DFT results

Formula  Symmetry  System  expt.  Method  Remark  Result
Mo2Te6W  P-6m2  neutral Te vacancy defect (VTe) (site 3 of 3), 36-atom supercell  -  r2SCAN+rVV10  -  mean radial displacement of the defect's first coordination shell (positive outward) -0.192 angstrom; displacement d_max of the most displaced host atom 0.230 angstrom
BiGaSb2Se6  Cm  ultrathin sheet, 1-layer-thick film  -  r2SCAN+rVV10  doubtful  valence band maximum below the vacuum level 5.77 eV
Al3CuGe2Mg3  P-62m  (10-10) facet, 5.8 Å slab  -  DFT (LDA)  -  DOS near E_F (about ±0.2 eV) 0.569 states/eV per atom
AgF6Ti  P-1  neutral O interstitial (O_i), 32-atom simulation cell, with respect to the elemental phases  -  WC  doubtful: it includes the strain energy of another functional's geometry  E_f 1.91 eV
AgGaZn  I4mm  substitutional Cd impurity at the Zn site (CdZn), 1 in every 9 substituted  -  DFT-PBEsol  -  DOS near E_F (about ±0.4 eV) 0.236 states/eV per atom
Mn8N  Fm-3m  -  -  MGGAC  -  DOS near E_F (about ±0.4 eV) 0.817 states/eV per atom; spin polarization P close to the Fermi level -44.69 %; highest spin magnetic moment among all atomic sites 3.832 μ_B
rhombohedral As2Te3  -  -  As2Te3 (C2/m): band gap = 1.0 eV (298 K)  PBEsol+D3  doubtful: the gap is so narrow that the bands may be crossed or inverted  computed E_g (direct) 0.102 eV
As2GaLiO7  C2  -  -  DFT (r2SCAN)  -  computed largest eigenvalue gap in the neighborhood of the Fermi level 3.769 eV; computed highest occupied to lowest unoccupied eigenvalue gap 3.769 eV
AlAsGa2Te3  Cm  -  -  MS0  -  computed E_g 0.37 eV
Hg3I3P  Pm  substitutional Cd impurity at the Hg site (CdHg) (2-fold site), 1 in every 12 substituted  -  DFT (r2SCAN)  -  cell length a 7.490 angstrom; b-axis length 4.533 angstrom; c-axis lattice parameter 7.547 angstrom; avg. dopant–NN distance 2.539 angstrom; relative change in volume per atom 0.135 %
GeTiV  P4/nmm  -  -  hybrid DFT (HSE06)  -  DOS near E_F (about ±0.2 eV) 0.416 states/eV per atom
Ag8Cu  -  (001) film, about 11 Å thick ({311} on the underlying cubic axes), with Au for the outermost Ag  -  DFT-PBEsol  -  computed E_g 0.00 eV
AlZnPS  R3m  boron replacing zinc, 1 in 16  -  DFT (r2SCAN)  -  cell length a 3.834 angstrom; c-axis lattice parameter 18.64 angstrom; average nearest-neighbor distance at the 4-coordinate dopant site 2.034 angstrom; relative change in volume per atom -1.312 %
Ir2NbSb2Y  Pmn2_1  (110) facet, 8.0 Å slab  -  PET-MAD-S 1.6+D3(BJ) (machine-learned potential)  -  surface formation energy 1.97 J/m²
Cd2HgS3  Cmc2_1  -  -  vdW-DF3-opt1  doubtful: it includes the strain energy of another functional's geometry  formation energy per atom -0.54 eV atom⁻¹
TaTe4  C2/c  substitutional Ir impurity at the Ta site (IrTa), 1 in every 6 substituted  undoped TaTe4 (P4/mcc): band gap = 0 eV (metallic, no gap)  B3PW91  -  computed largest eigenvalue gap in the neighborhood of the Fermi level 0.490 eV; computed highest occupied to lowest unoccupied eigenvalue gap 0.490 eV